Calculated properties

1. rhombohedral BiFeO3 in R3c, #161, substitutional zirconium on the bismuth site (Zr_Bi), 1 in 6: PBEsol calculated widest band gap in the vicinity of the Fermi level 0.818 eV, calculated E_LUMO − E_HOMO 0.000 eV
2. AlB2N3 in Cm, #8, neutral antisite aluminum on the boron sublattice (Al_B), 36-atom cell: PBE0@PBE calculated widest band gap in the vicinity of the Fermi level 5.196 eV, calculated E_LUMO − E_HOMO 5.196 eV
3. Mg2Zn2S3Se in P3m1, #156, neutral antisite magnesium on the zinc sublattice (Mg_Zn) (next to 1 S and 3 Se), 32-atom cell: PBE calculated widest band gap in the vicinity of the Fermi level 2.246 eV, calculated E_LUMO − E_HOMO 2.246 eV
4. ordered GaTe0.125Se0.875 in P3m1, #156: PBE+D3(BJ) calculated widest band gap in the vicinity of the Fermi level 0.566 eV, calculated E_LUMO − E_HOMO 0.566 eV
5. In3Al2P4Sb in P1, #1: r2SCAN calculated widest band gap in the vicinity of the Fermi level 0.689 eV, calculated E_LUMO − E_HOMO 0.689 eV
6. InGa4YN6 in P3m1, As substituting for N (site 3 of 6), 1 in 18: PBEsol calculated widest band gap in the vicinity of the Fermi level 0.758 eV, calculated E_LUMO − E_HOMO 0.758 eV
7. cinnabar (HgS) in P3221: SCAN calculated widest band gap in the vicinity of the Fermi level 1.809 eV, calculated E_LUMO − E_HOMO 1.809 eV [experiment: band gap 2.1 eV (red form)]
8. ordered W0.5Mo0.5Se2 in C2/m, #12, neutral antisite molybdenum on the tungsten sublattice (Mo_W), 24-atom cell: revTPSS calculated widest band gap in the vicinity of the Fermi level 0.927 eV, calculated E_LUMO − E_HOMO 0.927 eV [experiment: W0.5Mo0.5Se2 (monolayer, P63/mmc): optical gap 1.65 eV (monolayer, 12 K, photoluminescence)]
9. SnSi5C6 in C2, #5, neutral carbon interstitial (C_i), 36-atom cell: PBE calculated widest band gap in the vicinity of the Fermi level 1.002 eV, calculated E_LUMO − E_HOMO 0.000 eV
10. 8H-ZnS, substitutional selenium on the sulfur site (Se_S) (site 4 of 4), 1 in 24: HSE06@PBE calculated widest band gap in the vicinity of the Fermi level 3.057 eV, calculated E_LUMO − E_HOMO 3.057 eV [experiment: undoped ZnS (8H, P63mc): band gap 3.83 eV]
11. ordered Ge1.5Si1.5N4 in P31c, #159, neutral nitrogen vacancy (V_N) (next to 3 Si), 28-atom cell: revPBE calculated widest band gap in the vicinity of the Fermi level 2.237 eV, calculated E_LUMO − E_HOMO 0.000 eV
12. Hg2ZnTe3 in P1, neutral Te vacancy (site 4 of 6), 24-atom cell: HSEsol calculated widest band gap in the vicinity of the Fermi level 1.102 eV, calculated E_LUMO − E_HOMO 1.102 eV
13. trigonal Se in P3_221, #154, neutral monovacancy (V_Se), 27-atom cell: PBE (remark: doubtful: it relaxed to a cell whose proportions differ from the given one's by over 8%) calculated widest band gap in the vicinity of the Fermi level 0.351 eV, calculated E_LUMO − E_HOMO 0.351 eV [experiment: undoped Se (P3121): band gap 1.75 eV (300 K)]
14. InGaAl2O6 in Cm, #8, neutral oxygen vacancy (V_O) (next to 1 Al and 2 Ga), 30-atom cell: HSE06@PBE calculated widest band gap in the vicinity of the Fermi level 3.963 eV, calculated E_LUMO − E_HOMO 3.963 eV
15. ordered Ge0.75Si0.25 in P-1, #2: HSE06 calculated widest band gap in the vicinity of the Fermi level 0.975 eV, calculated E_LUMO − E_HOMO 0.975 eV
16. ordered Ge0.5Si0.5C in P3m1, #156, neutral carbon vacancy (V_C) (next to 1 Ge and 3 Si), under -1% of biaxial strain in the (0001) plane, 32-atom cell: LDA calculated widest band gap in the vicinity of the Fermi level 0.222 eV, calculated E_LUMO − E_HOMO 0.181 eV